| Crystal | Space group | System | experimental value | Method | Remark | Result |
|---|---|---|---|---|---|---|
| SrRu$_{2}$GeAs | Fmm2, No. 42 | Fmm2 order | - | r2SCAN | - | volume 19.3 A^3/atom |
| YSeCl | Pmmn | - | - | LDA | doubtful | conduction-band effective mass 0.67 mₑ |
| Ta$_{2}$Ti$_{2}$WRu$_{3}$ | P4mm, No. 99 | - | - | r²SCAN+SOC | - | volume 15.4 A^3/atom |
| V8FeCoZn2 | I4/mmm | - | - | PET-OMat-S (machine-learned potential) | - | ΔH$_{f}$ 0.01 eV atom⁻¹ |
| zircon-type ytterbium orthovanadate | - | - | volume = 12.87 Å³/atom (diffraction) | PBEsol | - | volume 12.6 A^3/atom |
| Cs$_{2}$PbF$_{2}$I$_{4}$ | I4/mmm, No. 139 | - | - | PET-MAD-S 1.6 (machine-learned potential) | - | lowest ω$_{opt}$(Γ) (< 0 if imaginary) -35.61 cm^-1 |
| TiSSe | Pc, No. 7 | - | - | r2SCAN | - | calculated E$_{gap}$ 1.35 eV |
| C2Cl4N3P | Cmcm | - | - | rVV10 | doubtful | conduction-band effective mass 3.62 mₑ |
| F (fluorine) | Fmmm, No. 69 | - | - | HSE06+D3 | - | calculated E$_{gap}$ 6.01 eV |
| SiAs$_{2}$O$_{7}$ | P6$_{3}$/m, No. 176 | - | - | HSE06 | - | calculated lowest direct bandgap 5.403 eV |
| RbTiPO5 | Pna21 | at 2.5 GPa | RbTiPO5 (Pna21) at ambient pressure: volume = 14.00 Å³/atom (diffraction) | PBEsol | - | volume 13.5 A^3/atom |
| Hf$_{2}$NiSi$_{2}$ | C2/m, No. 12 | - | - | r2SCAN | - | a-axis lattice constant 9.667 angstrom; b lattice parameter 3.854 angstrom; lattice constant c 9.385 angstrom; theoretical density 10.14 g/cm3; mean nearest-neighbor separation 2.452 angstrom; β (conventional cell) 117.8 degrees |
| ZnCd$_{4}$S$_{4}$Se | P1, No. 1 | -1% uniaxial strain along [010] | - | HSE06 | - | volume 24.9 A^3/atom |
| CuAlS2 | P42/m | - | CuAlS2 (I-42d): hole mass = 1.1 m_e (single crystal, heavy holes, topmost valence band V1, from exciton translation mass 1.0-1.3, exciton reflectivity analysis); CuAlS2 (chalcopyrite, I-42d): band gap = 3.49 eV | HSE06 | - | calculated lowest direct bandgap 4.508 eV; m$_{h}$* (harmonic average over directions) 1.132 mₑ |
| CSe$_{2}$ (carbon diselenide) | Pnma, No. 62 | - | - | HSE06+D3 | - | theoretical density 2.826 g/cm3; mean nearest-neighbor separation 1.688 angstrom; b lattice parameter 7.118 angstrom; lattice constant c 6.035 angstrom; average first-shell bond length around the Se site 1.688 angstrom |
| CS$_{2}$ (carbon disulfide) | P4$_{2}$/mnm, No. 136 | - | - | r²SCAN-L | - | conduction-band effective mass 1.81 mₑ |